Simulation summary

ordered Sc0.5Al0.5N [P4/mmm, no. 123] ((100) biaxial strain, ε = +3%) was studied in GW (G0W0@PBE), where its calculated minimum direct band gap equals 1.625 eV.
NaAgClBr [R3m, no. 160] ((0001) biaxial strain, ε = -0.75%) was studied in HSE06@PBE, where its calculated minimum direct band gap equals 3.727 eV.
TiSi3O8 [C2] (on the lattice of GeSi3O8) was studied in LDA, where its calculated minimum direct band gap equals 4.439 eV.
alpha-BeCl2 [Ibam] (+4.5% uniaxial strain along [001]) was studied in PBE0@PBE, where its calculated minimum direct band gap equals 8.706 eV.
InAl2N3 [Cm] was studied in HSE06@PBE, where its calculated minimum direct band gap equals 2.902 eV.
Within PBE, SrSn6N8 (strontium tin nitride) [Imm2, no. 44] is found to have a calculated minimum direct band gap of 1.777 eV.
tetragonal calcium titanium trioxide was studied in r²SCAN, where its calculated minimum direct band gap equals 2.697 eV. In the lab, CaTiO3 (orthorhombic perovskite, Pnma) shows a smallest direct gap of 3.5 eV (Gamma-Gamma, approximate).
Within r²SCAN, Ag2Ta4O11 (silver tantalum oxide) [R-3c, no. 167] is found to have a calculated minimum direct band gap of 2.895 eV. In the lab, it shows a band gap of 3.9 eV (powder).
Within HSE06@PBE, 2H-carborundum [P63mc, no. 186] ((11-20) biaxial strain, ε = -1%) is found to have a calculated minimum direct band gap of 4.984 eV. When unstrained SiC (3C, F-43m) is measured, the smallest direct gap is 6.0 eV (298 K).
cubic barium zirconium oxide [Pm-3m, no. 221] was studied in PBEsol, where its calculated minimum direct band gap equals 3.349 eV. When it is measured, the smallest direct gap is 5.3 eV (cubic perovskite, Γ-Γ).
Within r²SCAN, a sheet of W2Mo2S5Se3 (+3.6% in-plane uniaxial strain perpendicular to the shortest lattice vector, other dimensions fixed) is found to have a calculated minimum direct band gap of 1.535 eV.
Pb2AlTaO6 [P4/mmm] was studied in HSE06@PBE, where its calculated minimum direct band gap equals 2.822 eV.
Within AM05, Mg2Ge2N3Cl3 [R3, no. 146] ((10-10) biaxial strain, ε = +3.6%) is found to have a calculated minimum direct band gap of 1.697 eV.
1T-stannic selenide [P-3m1, no. 164] was studied in GW (G0W0@LDA), where its calculated minimum direct band gap equals 1.200 eV. In experiments on SnSe2 (P-3m1), the smallest direct gap is 1.62 eV (CdI2 type, single crystal, 300 K, forbidden direct transitions, optical absorption edge).
ZnSiSe3 [Cm, no. 8] (under 0.5 GPa) was studied in HSE06@PBE, where its calculated minimum direct band gap equals 1.206 eV.
Within PBE0@PBE, HfSnS4 [I-4] is found to have a calculated minimum direct band gap of 3.440 eV.
Within PBEsol, ordered W0.5Mo0.5Se2 [P-6m2, no. 187] ((0001) biaxial strain, ε = +2%) is found to have a calculated minimum direct band gap of 1.090 eV. Experimentally, unstrained W0.5Mo0.5Se2 (alloy, P63/mmc) has a smallest direct gap of 1.6 eV (80 K, reflectance).
rhombohedral germanium(II) selenide was studied in rSCAN (remark: doubtful: it relaxed to a cell whose proportions differ from the given one's by over 8%), where its calculated minimum direct band gap equals 0.713 eV. In experiments on GeSe (Pnma), the smallest direct gap is 1.15 eV (single crystal, room-temperature absorption).
GaAl5Sb3As3 [Pm, no. 6] (uniaxial strain ε = +0.5% along [001]) was studied in HSE06@PBE, where its calculated minimum direct band gap equals 1.177 eV.
cubic SrTiO3 [Pm-3m] (at 3 GPa) was studied in HSE06, where its calculated minimum direct band gap equals 3.596 eV. Measurements on SrTiO3 (Pm-3m) at ambient pressure find a smallest direct gap of 3.74 eV (photoelectrolysis quantum efficiency).
ZrGePbO6 [P2, no. 3] was studied in HSE06@PBE, where its calculated minimum direct band gap equals 3.876 eV.
BTaC2 [P63mc, no. 186] was studied in mBJ, where its calculated minimum direct band gap equals 0.367 eV.
trigonal elemental selenium was studied in GW (G0W0@PBEsol), where its calculated minimum direct band gap equals 1.743 eV. Measurements on it find a smallest direct gap of 1.95 eV (at an unstated temperature).
Within LDA, cristobalite-type germanium oxide [P41212, no. 92] (uniaxial strain ε = +0.5% along [110]) is found to have a calculated minimum direct band gap of 3.024 eV. When unstrained GeO2 (rutile, P42/mnm) is measured, the band gap is 4.68 eV.
Within r²SCAN+D3(BJ), ordered Ga0.75Al0.25Sb [R3m, no. 160] is found to have a calculated minimum direct band gap of 0.628 eV.
GePb2O6 [C2, no. 5] was studied in PBE, where its calculated minimum direct band gap equals 0.398 eV.
Within WC, Pb3ZrTi2O9 (lead zirconium titanium oxide) [Cm, no. 8] ((001) biaxial strain, ε = +1%) is found to have a calculated minimum direct band gap of 2.532 eV.
SnGeTi2O8 [P3, no. 143] (under 3 GPa) was studied in HSEsol, where its calculated minimum direct band gap equals 5.442 eV.
Within HSE06@PBE, Y2ZnZrO6 (yttrium zinc zirconium oxide) [P21/c, no. 14] is found to have a calculated minimum direct band gap of 5.001 eV.
Within PBE0@PBE, alpha-trisilicon tetranitride (uniaxial strain ε = +1.6% along [0001]) is found to have a calculated minimum direct band gap of 7.096 eV. When unstrained Si3N4 (P31c) is measured, the optical gap is 5.6 eV (powder, diffuse reflectance edge).
wurtzite AlN [P63mc] (+2% uniaxial strain along [11-20]) was studied in B3PW91, where its calculated minimum direct band gap equals 5.894 eV. In the lab, unstrained AlN (hexagonal, P63mc) shows a band gap of 6.0 eV.
SnZnS2 (tin zinc sulfide) [P-6m2, no. 187] (under 0.5 GPa) was studied in GLLB-SC, where its calculated minimum direct band gap equals 1.201 eV.